First-principles data

When tetragonal lutetium orthotantalate [No. 113] is calculated with MACE-MPA-0+D3(BJ) (machine-learned potential), the energy difference ΔE with respect to the Cmmm ordered configuration is -40.83 meV/atom.

We ran SevenNet-0 (machine-learned potential) on hexagonal AlCu3 [No. 194] and found that its cell volume per atom is 12.4 Å3/atom.

We ran PBE+D3(BJ) on PbSb2O6-type strontium metaantimonate and found that its cell volume per atom is 15.2 Å3/atom. When SrSb2O6 (P-31m) is measured, the volume is 14.35 Å³/atom (294 K, diffraction).

When GaB5N4Sb2 [Amm2] is calculated with PBE+D3(BJ), the density of states within about 0.4 eV of the Fermi energy is 0.308 states/eV per atom.